Simulation summary

ordered SnSe$_{1.5}$S$_{0.5}$, Ga dopant on a Sn site (GaSn) (next to 6 Se) in a sheet, 1 in 12; PBEsol; theoretical gap between filled and empty levels 0.000 eV
trigonal ordered Ga$_{0.5}$Al$_{0.5}$P(11-20) (space group P3m1, trigonal), 7.8 Å film; HSE06@PBE; ionization potential 6.15 eV
rhombohedral magnesium metagermanate (space group R32, rhombohedral), neutral Ge vacancy (VGe), 40-atom cell; PBE; mean outward shift of the defect site's first shell of neighbours 0.209 Å; largest shift of a host atom 0.245 Å
RuIr, (0001) thin film, about 9 Å thick ({0001} on the underlying hexagonal axes), with Rh for the outermost Ir; PBEsol; work function 5.24 eV
orthorhombic PtNiGeSi(010) (space group Pmc2$_1$, orthorhombic), 17.7 Å film; PBEsol; density of states within about 0.2 eV of the Fermi level 0.399 states/eV per atom
orthorhombic ordered Ge$_{0.5}$Si$_{0.5}$O$_2$(010) (space group Cmmm, orthorhombic), 6.1 Å film; PBE; ionization potential 7.94 eV
LaSbOSe2 (space group P4/nmm), (100) surface, 8.1 Å film; PBE; electron affinity 4.17 eV
V$_2$F$_3$Br$_3$, 2D slab; r²SCAN; mean distance to the nearest neighbour 2.190 Å; height between the outermost atoms 2.479 Å; lattice constant a 5.956 Å; mean distance from F to its 2 nearest neighbours 1.994 Å
triclinic Fe$_4$Pt$_4$NiPd$_3$ (space group P1, triclinic); PBEsol; net magnetic moment 1.25 μB per atom
Ru (space group Im-3m); RPBE; volume 14.4 Å³ per atom [experiment: Ru (P63/mmc): volume = 13.57 Å³/atom (diffraction)]
TiGeCSi (space group P3m1); MACE-MPA-0 (machine-learned potential) (remark: doubtful: it relaxed to a cell whose proportions differ from the given one's by over 8%); bulk modulus 106 GPa
hexagonal Li$_5$Mg (space group P-62m, hexagonal); r²SCAN (remark: doubtful: it includes the strain energy of another functional's geometry); formation energy -0.01 eV per atom
InSc$_2$N$_3$, (10-10) thin film, about 11 Å thick ({211} on the underlying cubic axes), with Sb for the outermost N; PBE; work function 3.84 eV
orthorhombic Fe$_2$PtNi(110) (space group Pmmm, orthorhombic), 6.4 Å film; PBEsol; work function 5.12 eV
rhombohedral ordered ZnS$_{0.2}$Te$_{0.8}$ (space group R3m, rhombohedral), Sb dopant on a Zn site (SbZn) (site 2 of 5), 1 in 20; PBEsol (remark: doubtful: the moment doesn't fit the electron count, so bands are partly filled on this k-mesh); net spin moment of the cell 0.783 μB; largest spin moment on one atom 0.202 μB
PdNiGeSi (space group Pmc21), (010) surface, 17.7 Å film; SevenNet-0 (machine-learned potential); surface energy 1.39 J/m²
cubic ordered Mg$_{0.5}$Zn$_{0.5}$Al$_2$O$_4$ (space group F-43m, cubic); PBE (remark: doubtful: it includes the strain energy of another functional's geometry); formation energy -2.78 eV per atom
orthorhombic CoPtAl$_2$(010) (space group Pmc2$_1$, orthorhombic), 15.5 Å film; PBE; density of states within about 0.2 eV of the Fermi level 0.722 states/eV per atom
rhombohedral Li$_2$RhPtGa$_4$(10-10) (space group R-3m, rhombohedral), 5.0 Å film; r²SCAN; theoretical band gap 0.00 eV
L12 TiZn3 (space group Pm-3m), neutral Zn vacancy, 32-atom cell; PBEsol; mean outward shift of the defect site's first shell of neighbours -0.007 Å; largest shift of a host atom 0.045 Å
orthorhombic Li$_9$Bi$_2$Sb (space group Immm, orthorhombic); optB88-vdW (remark: doubtful: it includes the strain energy of another functional's geometry); formation energy -0.62 eV per atom
LaNiBN (space group P4/nmm), (100) surface, 3.7 Å film; r²SCAN; density of states within about 0.2 eV of the Fermi level 0.519 states/eV per atom
monoclinic HfZr$_2$Ti$_3$H$_6$ (space group Pm, monoclinic); PBE; density of states within about 0.4 eV of the Fermi level 0.619 states/eV per atom; energy of mixing from ZrTiH2 and HfTiH2 in the Pm structure 1.187 meV/atom
LaSi2NbO8 (space group I-4m2); PBEsol; theoretical smallest direct gap 2.456 eV
monoclinic YAl$_4$N$_5$(100) (space group C2/m, monoclinic), 17.4 Å film; PBEsol; electron affinity 5.01 eV
orthorhombic RhCo(100) (space group Pmmn, orthorhombic), 6.5 Å film; SevenNet-0 (machine-learned potential); surface energy 2.16 J/m²
tetragonal Na$_4$MgTe$_2$Cl$_2$(100) (space group I4/mmm, tetragonal), 5.9 Å film; LDA; theoretical band gap 1.87 eV
triclinic ordered Sn$_{0.25}$Ge$_{0.75}$Se$_{0.25}$Te$_{0.75}$ (space group P1, triclinic), neutral Ge vacancy (VGe) (site 3 of 3), under -1% of biaxial strain in the (001) plane (on the ordered crystal's own axes), 32-atom cell, from the pure elements; PET-MAD-S 1.6 (machine-learned potential); formation energy -0.04 eV
monoclinic PbGeO$_2$ (space group Pc, monoclinic), 2D slab, 1 layer; rev-vdW-DF2; mean distance to the nearest neighbour 2.002 Å; height between the outermost atoms 2.792 Å; lattice constant a 4.966 Å; lattice constant b 5.072 Å
tetragonal MgPbO$_2$ (space group P4mm, tetragonal), neutral Pb vacancy (VPb) (site 1 of 3), 24-atom cell, from the pure elements; PET-MAD-S 1.6 (machine-learned potential) (remark: doubtful: it includes the strain energy of another functional's geometry); formation energy 3.84 eV
hexagonal Pt$_6$GeGaSi (space group P-6, hexagonal); optB88-vdW; formation energy -0.39 eV per atom
tetragonal hafnium silicon selenide(100) (space group P4/nmm, tetragonal), 5.4 Å film; PBEsol; surface energy 1.86 J/m²